Calculated properties

With Stillinger-Weber (force field), we obtain for cadmoselite (CdSe) a volume per atom of 27.7 Å³ per atom. In experiments on it, the volume is 28.05 Å³/atom (diffraction).